formula; symmetry; case; functional; remark; result; measured
ZrScInAl; I4/mmm; -; GGA-PBEsol; -; average volume per atom 20.0 Å3/atom; -
gamma-SeO₂; Pmc2₁, orthorhombic; -; PET-MAD-S 1.6+D3(BJ) (machine-learned potential); -; average volume per atom 14.0 Å3/atom; SeO2 (P42/mbc): volume = 14.65 Å³/atom (173 K, diffraction)
MgCd2Te3; Pm; -; mBEEF; -; heat of formation -0.71 eV atom⁻¹; -
Ge13C; I-4m2; -; vdW-DF2; -; average volume per atom 24.4 Å3/atom; -
HfNbPd₄; Pmmm, orthorhombic; -; LDA; doubtful: it includes the strain energy of another functional's geometry; heat of formation -0.60 eV atom⁻¹; -
Zr₃NbGa₂N₂; P3m1, trigonal; with the lattice vectors of Ti₃NbGa₂N₂; BEEF-vdW; -; theoretical band gap Eg 0.00 eV; -
Co3NiFe4; Im-3m; -; r²SCAN; -; "density of states N(E) averaged over approximately EF ± 0.2 eV 0.809 states/eV per atom; spin polarization ratio near the Fermi energy -66.97 %; highest spin magnetic moment among all atomic sites 3.103 μB"; -
Mg₂Cd₄Se₃STe₂; P1, triclinic; -; GGA-PBEsol; -; "density ρ 4.905 g/cm3; average nearest-neighbor distance ⟨dNN⟩ 2.579 Å; lattice constant a 7.509 Å; b 7.509 Å; c-axis lattice parameter 7.510 Å; average bond length from S to its 4 closest atoms 2.525 Å"; -
Ti₆NiAs₂; P6̄2m, hexagonal; -; r²SCAN; -; theoretical band gap Eg 0.00 eV; -
SrCd₂TeO₆; R3̄, rhombohedral; -; HSE06; doubtful; direction-averaged hole mass mh (harmonic mean) 3.085 mₑ; -
InGaAl₄P₂As₄; Cm, monoclinic; -; PET-MAD-S 1.6+D3(BJ) (machine-learned potential); -; average volume per atom 22.5 Å3/atom; -
Rh₂In₃; P3̄m1, trigonal; under 8 GPa; LDA; -; density of states N(E) averaged over approximately EF ± 0.2 eV 0.616 states/eV per atom; -
perovskite Ti₃AlC; -; -; WC; -; lowest zone-center optical phonon frequency (negative if imaginary) 231.9 1/cm; -
CsAg₂RhF₆; R3̄, rhombohedral; -; LDA; -; "single-crystal elastic constant C33 35.03 GPa; single-crystal elastic constant C44 12.83 GPa; ν_VRH 0.401; polycrystalline longitudinal elastic wave velocity vl 3.221 km s⁻¹; polycrystalline transverse sound velocity 1.308 km s⁻¹; ΘD (elastic) 174.7 K"; -
VFeF6; R-3; -2% biaxial strain in the (0001) plane; MACE-MPA-0 (machine-learned potential); -; "ΔE vs. the undeformed cell 2.066 meV per atom; mean biaxial stress (tension positive) -1.093 GPa"; -
ZrMgSi; P6̄m2, hexagonal; -; WC; -; "density of states N(E) averaged over approximately EF ± 0.2 eV 0.306 states/eV per atom; average electron speed at the Fermi level 4.081 10⁵ m/s"; -
Zr2AuCd; P4mm; -; r²SCAN; -; resistivity ρ at 300 K 21.5 μΩ·cm; -
Cd₂ZnSeTe₂; I4̄m2, tetragonal; with the lattice vectors of Hg₂ZnSeTe₂; r²SCAN; -; theoretical band gap Eg 1.06 eV; -
Nb₂Ti₂CN; Pm, monoclinic; with the lattice vectors of Hf₂Ti₂CN; r²SCAN+D3(BJ); -; density of states N(E) averaged over approximately EF ± 0.2 eV 0.480 states/eV per atom; -
KPdO₆Br; P312, trigonal; -; r²SCAN; -; theoretical band gap Eg 1.83 eV; -
Ta₃Ru; Cmcm, orthorhombic; -; optB88-vdW; -; average volume per atom 16.9 Å3/atom; -
Ti₂TaSi₂; P4/mbm, tetragonal; -; r²SCAN; -; resistivity ρ at 300 K 18.3 μΩ·cm; -
Li₃NbO₄; I4/mmm, tetragonal; under 6 GPa; GGA-PBEsol; doubtful; "average high-frequency dielectric constant 4.998; static refractive index n(0) averaged over directions 2.236"; -
Cu₂CdSiS₂Te₂; C2, monoclinic; ε_[001] = +1%, uniaxial; HSE06; -; "lattice constant a 12.34 Å; b 5.803 Å; c-axis lattice parameter 5.867 Å; density ρ 5.165 g/cm3; average nearest-neighbor distance ⟨dNN⟩ 2.349 Å; distance from silicon to the closest atom in its first coordination shell 2.164 Å"; -